DFT results

[r²SCANh] TaTiNdO6 (Pc) (remark: 4f levels left out): theoretical direct gap E_g^dir = 4.93 eV, theoretical E_gap with SO coupling = 4.89 eV
[HSE06] stibiotantalite (TaSbO4): theoretical direct gap E_g^dir = 4.21 eV, theoretical E_gap with SO coupling = 4.16 eV [measured: band gap = 3.7 eV (powder, diffuse reflectance)]
[HSE06] Sn3Bi3LaSe3S9 (R3c): theoretical direct gap E_g^dir = 2.28 eV
[HSE06] GeSb2Te4 (C2/m): theoretical direct gap E_g^dir = 0.79 eV
[HSE06] Cu2SmLaO4 (R-3m) (remark: 4f levels left out): theoretical direct gap E_g^dir = 3.94 eV
[HSE06] CuNiV2O7 (P21/c): theoretical direct gap E_g^dir = 3.23 eV
[HSE06] La3ScO6 (R-3): theoretical direct gap E_g^dir = 5.63 eV, volumetric mass density = 5.64 g/cm³, energy above the lowest-energy combination of other phases = 32 meV per atom
[r2SCAN] MgAl2GeN4 (Pmn21): theoretical direct gap E_g^dir = 4.08 eV